DFT results

Compound & Symmetry & Case & measured & Method & Remark & Result \\
\hline
carbon dioxide (CO$_2$) & P4$_2$/mnm & 4 GPa & CO2 (Pa-3) at ambient pressure: Poisson's ratio 0.26 (80 K) & r2SCAN+rVV10 & - & stiffness matrix element C33 53.96 GPa; stiffness matrix element C44 22.02 GPa; isotropic Poisson ratio (VRH) 0.344 \\
NiWSb$_2$ & P6$_3$/mmc & - & - & PBEsol & - & stiffness matrix element C33 235.7 GPa; stiffness matrix element C44 118.5 GPa; isotropic Poisson ratio (VRH) 0.303; polycrystalline longitudinal sound velocity 4.609 km/s; S-wave velocity of the polycrystalline material 2.451 km/s; θ$_D$^el 308.9 K \\
SrAl$_2$SnO$_6$ & P-3m1 & - & - & HSE06+D3 & - & stiffness matrix element C33 319.3 GPa; stiffness matrix element C44 102.6 GPa; isotropic Poisson ratio (VRH) 0.337 \\
Sc$_3$CoGa$_3$Ge$_2$ & P-62m & - & - & r2SCAN & - & stiffness matrix element C33 207.5 GPa; stiffness matrix element C44 95.02 GPa; isotropic Poisson ratio (VRH) 0.211; polycrystalline longitudinal sound velocity 5.860 km/s; S-wave velocity of the polycrystalline material 3.546 km/s; θ$_D$^el 456.9 K \\
Cs2MnF4 & I4/mmm & - & - & PBEsol & not the ground state & stiffness matrix element C33 54.07 GPa; stiffness matrix element C44 9.23 GPa; maximum local spin moment 4.308 μB; isotropic Poisson ratio (VRH) 0.321; polycrystalline longitudinal sound velocity 3.344 km/s; S-wave velocity of the polycrystalline material 1.717 km/s \\
Os$_4$Rh$_5$ & I4/mmm & cell parameters taken from Os$_4$Pt$_5$ & - & PBEsol & - & stiffness matrix element C33 439.5 GPa; stiffness matrix element C44 206.3 GPa; isotropic Poisson ratio (VRH) 0.220; polycrystalline longitudinal sound velocity 5.423 km/s; S-wave velocity of the polycrystalline material 3.249 km/s; θ$_D$^el 438.4 K \\
TaZr$_4$W$_5$ & P4/mmm & - & - & PBEsol & - & stiffness matrix element C33 246.9 GPa; stiffness matrix element C44 48.01 GPa; isotropic Poisson ratio (VRH) 0.386; polycrystalline longitudinal sound velocity 4.277 km/s; S-wave velocity of the polycrystalline material 1.842 km/s; θ$_D$^el 237.1 K \\
V$_5$Ru$_3$ & P4/mmm & - & - & r2SCAN & - & stiffness matrix element C33 422.5 GPa; stiffness matrix element C44 94.00 GPa; isotropic Poisson ratio (VRH) 0.327; polycrystalline longitudinal sound velocity 6.677 km/s; S-wave velocity of the polycrystalline material 3.385 km/s; θ$_D$^el 477.6 K \\